Calculated properties

alpha-lithium metaaluminate, -0.5% uniaxial strain along [0001] by DFT-PBE => volume per atom 8.2 Å³ per atom; vs expt.: unstrained LiAlO2 (P41212): volume 10.52 Å³/atom (diffraction)
Ag2PdSn (space group Pm) by DFT-PBE => volume per atom 18.3 Å³ per atom
ZrTiO4 (space group Pmn21) by DFT-PBE => volume per atom 19.3 Å³ per atom
Ba2PbSnCl8 (space group P4mm, no. 99) by PET-MAD-S 1.6+D3(BJ) (machine-learned potential) => volume per atom 28.2 Å³ per atom
MgZn3S4 (space group P3m1) by r2SCAN+D3(BJ)-ATM => volume per atom 20.1 Å³ per atom
wurtzite cadmium telluride by WC => volume per atom 33.9 Å³ per atom; vs expt.: CdTe (F-43m): volume 34.01 Å³/atom (diffraction)
SrAlGeH (space group P3m1, no. 156) by RPBE => volume per atom 20.5 Å³ per atom
In4As3Sb (space group Amm2, no. 38), -1.5% biaxial strain in the (001) plane by PET-OMat-S (machine-learned potential) => volume per atom 30.9 Å³ per atom
PbSi7C8 (space group R3m, no. 160), +0.5% biaxial strain in the (0001) plane by PET-OMat-S (machine-learned potential) => volume per atom 11.5 Å³ per atom
2H-tungsten diselenide (space group P6_3/mmc, no. 194), -1.5% biaxial strain in the (0001) plane by r2SCAN+rVV10 => volume per atom 20.2 Å³ per atom; vs expt.: unstrained WSe2 (P63/mmc): volume 20.15 Å³/atom (diffraction)
RuCuAl4 (space group I422), -0.5% uniaxial strain along [110] by optB88-vdW => volume per atom 15.8 Å³ per atom
Pb3MgSnS5 (space group I4mm), +3% biaxial strain in the (100) plane by DFT (LDA) => volume per atom 24.1 Å³ per atom